At the r²SCAN level, BeZnSi (F4̄3m) shows a computed band gap Eg of 0.00 eV. According to HSE, cubic double perovskite Ba₂YBiO₆ has a computed band gap Eg of 3.86 eV. According to optB86b-vdW, beta-SrCN₂ (R3̄m) has a computed band gap Eg of 3.16 eV. According to HSE, Bi₄SI₂ (C2/m) has a computed band gap Eg of 0.42 eV. According to r²SCAN, Na₃GaAl₂F₁₂ (C2) has a computed band gap Eg of 6.93 eV. According to r²SCAN, PdPb₂ (I4/mcm) has a computed band gap Eg of 0.00 eV. Experiment gives it a band gap of 0 eV (a metal, no gap). At the r2SCAN+rVV10 level, Ti₂Pd₂Al (I4/mmm) shows a computed band gap Eg of 0.00 eV. At the r2SCAN+rVV10 level, Ba2Rh3Au (R-3m) shows a computed band gap Eg of 0.00 eV.